Calculations on tetragonal AgAl₃Mn₂ in P4/mmm, #123 with WC yield a net magnetic moment of 0.7 μB/atom.
Calculations on cubic BiInSn in P4̄3m, #215 with TM (remark: doubtful: it includes the strain energy of another functional's geometry) yield a formation energy of 0.1 eV/atom.
Calculations on C8H10BrNO in P-1 with DD-r2SCANH yield a theoretical smallest direct gap of 5.404 eV.
With r2SCAN+SOC, we obtain for orthorhombic AgAlRu₃W₃ in Pmm2, #25 a formation energy of 0.3 eV/atom.
Calculations on tetragonal Ag₂Ba₂O₂Se₂Zn in I4/mmm, #139 with LDA+U yield a mean electron effective mass of 0.11 m_e.
Calculations on SrRuO3 in Imma with GGA-PBEsol yield a volume of 12 Å³/atom. In experiments on SrRuO3 (Pnma), the volume is 12.08 Å³/atom (diffraction).
Calculations on tetragonal Ge₃Pb in P4̄m2, #115 (-1% (110) biaxial strain) with HSE06 yield a theoretical band gap of 0.0 eV.
Calculations on rhombohedral BiF₆Tl in R3̄, #148 with PET-MAD-S 1.6 (machine-learned potential) yield a bulk modulus of 19 GPa.
With r²SCAN, we obtain for triclinic Pd₃Se₆Te₂Zr in P1, #1 a formation energy of -0.6 eV/atom.
With TM, we obtain for monoclinic CrPb in P2₁, #4 a net magnetic moment of 0.0 μB/atom.
With r²SCAN, we obtain for orthorhombic AsB₂Sb in Aem2, #39 a volume of 16 Å³/atom.
Calculations on Zr2FeN in P63/mmc with PET-OMat-S (machine-learned potential) yield a lowest optical phonon at the zone centre (negative if imaginary) of 47.23 cm⁻¹.
With BEEF-vdW, we obtain for triclinic C₃₄H₄₄ in P1̄, #2 a theoretical smallest direct gap of 1.567 eV.
With vdW-DF3-opt2, we obtain for rhombohedral H₄SrTi in R3̄m, #166 (external pressure of 8 GPa) a volume of 10 Å³/atom.
With GGA-PBEsol, we obtain for Ca6As3P in Cm (on the lattice of Sr6As3P) a mean electron effective mass of 0.16 m_e.
With SevenNet-l3i5 (machine-learned potential), we obtain for tetragonal Co₇CuN₂ in P4/mmm, #123 an elastic constant C44 of 50.90 GPa, a Poisson's ratio (Hill average) of 0.371, a longitudinal speed of sound in a polycrystal of 5.730 km/s, a transverse speed of sound in a polycrystal of 2.593 km/s and an elastic Debye temperature of 400.4 K.
Calculations on trigonal Al₂CuInO₅ in P3m1, #156 (lattice fixed to that of Sc₂CuInO₅) with TASK (remark: doubtful) yield a spin polarisation near the Fermi level of -56.25 %.
With MACE-MPA-0 (machine-learned potential), we obtain for cubic AgAl₄Co₃ in Im3̄m, #229 a shear modulus (Hill average) of 81.67 GPa, a Young's modulus (Hill average) of 209.9 GPa, an elastic constant C11 of 229.7 GPa, an elastic constant C12 of 129.1 GPa, an elastic constant C44 of 113.0 GPa and a Poisson's ratio (Hill average) of 0.285.
Calculations on Nb2Ti3N5 in P-6m2 with GGA-PBEsol yield a volume of 10 Å³/atom.
With HSE06+D3(BJ), we obtain for C24H16F4I2N2 in P-1 a theoretical smallest direct gap of 4.234 eV and a hole mass (harmonic mean over directions) of 2.958 m_e.
With N12-SX, we obtain for orthorhombic BrCl₂Li₂Rb in Immm, #71 (+1.6% uniaxial deformation along [010], cell otherwise fixed) a theoretical band gap of 6.0 eV.
With rev-vdW-DF2, we obtain for VTiNbS6 in Cm a net magnetic moment of 0.2 μB/atom.
Calculations on rhombohedral Ga₃Se₂ in R3̄m, #166 with GGA-PBEsol yield a lowest optical phonon at the zone centre (negative if imaginary) of 80.84 cm⁻¹.
With rev-vdW-DF2, we obtain for hexagonal AsHf₆Sn₂ in P6̄2m, #189 (remark: doubtful: it includes the strain energy of another functional's geometry) a formation energy of -0.5 eV/atom.